First-principles data

formula & symmetry & system & theory & result & experiment \\
\hline
WSTe & No. 160 & under biaxial strain of -1.5% in the (0001) plane & r2SCAN+D3(BJ) & energy relative to the unstrained structure 6.993 meV per atom; average of the two in-plane principal stresses (tension taken as positive) -3.517 GPa & - \\
PtTi$_2$W & No. 123 & - & LDA & single-crystal elastic constant C13 181.1 GPa; single-crystal elastic constant C33 328.3 GPa; single-crystal elastic constant C44 86.15 GPa; Poisson's ratio from the Hill-averaged bulk and shear moduli 0.327; isotropic aggregate V$_P$ 5.145 km/s; aggregate shear-wave velocity V$_S$ 2.611 km/s & - \\
Ag$_2$BaS$_2$ & No. 164 & - & HSE12 & calculated E$_{gap}$ 2.30 eV & - \\
Sc$_2$Se$_3$ & No. 15 & - & r²SCAN & bulk elastic modulus 55 GPa & - \\
Ga3AlAsSb3 & Pmm2 & - & GGA-PBEsol & Hill shear modulus 33.14 GPa; E$_{Hill}$ 83.13 GPa; Poisson's ratio from the Hill-averaged bulk and shear moduli 0.254; Vickers hardness H$_V$ from an empirical formula 5.005 GPa; isotropic aggregate V$_P$ 4.402 km/s & - \\
ZnCd$_3$Te$_4$ & No. 38 & under uniaxial strain of -1.5% in the [100] direction & GGA-PBEsol & energy relative to the unstrained structure 1.024 meV per atom; σ (uniaxial, tension positive) -0.674 GPa & - \\
InYO$_3$ & No. 62 & under 3 GPa & HISS+SOC & atomic volume 12.5 Å^3/atom & InYO3 (P63cm) at ambient pressure: volume 13.86 Å³/atom (diffraction) \\
CoFe$_2$Au$_6$Zr$_3$ & No. 12 & - & PET-OMat-S (machine-learned potential) & atomic volume 16.8 Å^3/atom & - \\
ZrCu$_2$RbKTe$_4$ & No. 3 & - & HSE & minimum optical phonon frequency ω$_{min}$ at the Γ point (imaginary modes negative) 53.91 cm^-1 & - \\
In$_4$ZnP$_4$Se & No. 160 & - & GGA-PBEsol & θ$_D$ from elastic constants 287.3 K & - \\
AlIn$_4$N$_5$ & No. 160 & - & r2SCAN+D3(BJ) & E$_{form}$ -0.35 eV per atom & - \\
Cd2HgSSe2 & P1 & - & HSE & average electron effective mass 0.09 mₑ & - \\
Ir$_2$MoTi$_3$ & No. 65 & - & N12 & electronic DOS in a window of about ±0.2 eV centered on the Fermi energy 0.450 states/eV per atom & - \\
Rh$_3$Ca$_2$P & No. 166 & - & PET-OMAD-S (machine-learned potential) & minimum optical phonon frequency ω$_{min}$ at the Γ point (imaginary modes negative) 91.61 cm^-1 & - \\
Sc$_2$Ba$_2$P$_2$O & No. 139 & - & r²SCAN & single-crystal elastic constant C33 32.25 GPa; single-crystal elastic constant C44 6.29 GPa; Poisson's ratio from the Hill-averaged bulk and shear moduli 0.260 & - \\
BiTeF & No. 186 & - & LDA & one-third of the trace of the high-frequency dielectric tensor 9.468; directionally averaged long-wavelength refractive index 3.077 & - \\